{"compound": "CaAgS2", "space_group": "No. 123", "method": "BLYP", "calculated band gap [eV]": 0.0}
{"compound": "C14H6Mn2O6", "space_group": "No. 2", "system": "at p = 1.5 GPa", "method": "HLE17", "calculated band gap [eV]": 2.7}
{"compound": "titanium diselenide", "space_group": "No. 186", "method": "r²SCAN+rVV10", "cell volume per atom [A^3/atom]": 22, "experimental value": "TiSe2 (P-3m1): volume 21.60 Å³/atom (diffraction)"}
{"compound": "Rb2LaInO4", "space_group": "No. 10", "method": "DFT (r2SCAN)", "mean bond length between the In site and its 6 nearest neighbours [angstrom]": 2.296}
{"compound": "Zr4RhCo3", "space_group": "No. 123", "method": "rSCAN", "calculated band gap [eV]": 0.0}
{"compound": "Cu2MnZrS4", "space_group": "No. 42", "method": "AM05", "electron effective mass [m_e]": 0.91}
{"compound": "MoFe2Pt3", "space_group": "P4/mmm", "system": "-2.4% biaxial strain in the (001) plane", "method": "DFT (LDA)", "net magnetic moment μ [μB/atom]": 1.0}
{"compound": "C6At6", "space_group": "P21/c", "method": "PET-MAD-S 1.6+D3(BJ) (machine-learned potential)", "G_Hill [GPa]": 9.17, "VRH Young's modulus [GPa]": 23.09, "Poisson's ratio ν_H in the Hill approximation": 0.259, "polycrystalline P-wave velocity [km/s]": 2.015, "transverse sound velocity v_t of the polycrystalline aggregate [km/s]": 1.149, "Debye characteristic temperature from elastic data [K]": 127.4}
{"compound": "LaHg2Al", "space_group": "No. 225", "method": "DFT (LDA)", "cell volume per atom [A^3/atom]": 23}
{"compound": "TaAu3", "space_group": "No. 59", "system": "lattice parameters set to ZrAu3 values", "method": "DFT-PBEsol", "bulk modulus K [GPa]": 155}
{"compound": "PdPt2Si4", "space_group": "No. 166", "system": "ε_biax = -1.6% in the (0001) plane", "method": "DFT-PBEsol", "cell volume per atom [A^3/atom]": 15}
{"compound": "Sc5HfN6", "space_group": "No. 12", "method": "DFT-PBEsol", "cell volume per atom [A^3/atom]": 11}